Calculated properties

## wurtzite boron monoarsenide in P6<sub>3</sub>mc
PBE0 results
calculated E<sub>gap</sub>: 2.55 eV
experiment: BAs (F-43m): band gap = 1.8 eV (approximate value)

## orthorhombic NbTiSi<sub>2</sub> in Immm
DFT-PBEsol results
volume: 14.8 Å³/atom

## Al3P2As in P3m1, +1.5% biaxial strain in the (10-10) plane
DFT (LDA) results
calculated lowest direct band-gap energy E<sub>dir</sub>: 2.090 eV

## orthorhombic ordered PtGe<sub>0.5</sub>Si<sub>0.5</sub> in Pmc2<sub>1</sub>, (001)-plane biaxial strain: +1.5%
DFT (r2SCAN) results
calculated E<sub>gap</sub>: 0.00 eV

## tetragonal Na<sub>3</sub>Cl<sub>2</sub>F in I4/mmm, lattice parameters set to Ag<sub>3</sub>Cl<sub>2</sub>F values
MS2 results
calculated E<sub>gap</sub>: 5.59 eV

## trigonal VWZrC<sub>3</sub> in P3m1
PET-OMAD-S (machine-learned potential) results
formation energy: -0.45 eV per atom

## zincblende gallium monophosphide
PBE+D3(BJ) results
calculated lowest direct band-gap energy E<sub>dir</sub>: 1.723 eV
experiment: smallest direct gap = 2.9 eV (300 K)

## monoclinic NbW<sub>2</sub>CN<sub>2</sub> in Cm, Cm atomic arrangement with 44% mixed pairs
TPSS results
DOS near E<sub>F</sub> (about ±0.4 eV): 0.383 states/eV per atom

## trigonal Al<sub>2</sub>GaN<sub>3</sub> in P3m1, P3m1 atomic arrangement with 17% mixed pairs
PW91 results
calculated E<sub>gap</sub>: 2.83 eV
experiment: Al2GaN3 (alloy, P63mc): band gap = 4.87 eV (film, optical transmittance and reflectance)

## cubic Pd<sub>2</sub>AuGe in Fm-3m
DFT-PBEsol results
DOS near E<sub>F</sub> (about ±0.2 eV): 0.575 states/eV per atom
mean Fermi velocity ⟨v<sub>F</sub>⟩: 6.360 10⁵ m/s

## monoclinic RuPdSi<sub>2</sub> in P2<sub>1</sub>/m, (001)-plane biaxial strain: -1%
MACE-MPA-0 (machine-learned potential) results
strain energy: 2.579 meV atom⁻¹
direction-averaged in-plane stress σ<sub>ip</sub> (positive for tension): -2.980 GPa

## Mg2Sn2HfO8 in C2/m
MACE-MPA-0 (machine-learned potential) results
lowest optical phonon frequency at Γ (imaginary shown as negative): 57.95 cm⁻¹

## Sn3Sb in Pmmm
PET-OMat-S (machine-learned potential) results
remark: doubtful
bulk elastic modulus: 40 GPa

## tetragonal MgTiO<sub>3</sub> (magnesium titanium trioxide) in I4/mcm
AM05 results
calculated lowest direct band-gap energy E<sub>dir</sub>: 2.273 eV
experiment: MgTiO3 (geikielite, R-3): band gap = 3.7 eV

## K2LiBiCl6 in P4/mmm
PBEsol+D3(BJ) results
conduction-band effective mass: 0.20 mₑ

## trigonal Al<sub>3</sub>B<sub>5</sub>N<sub>8</sub> in P3m1, at 2 GPa
r²SCAN+D3(BJ) results
DOS near E<sub>F</sub> (about ±0.4 eV): 0.160 states/eV per atom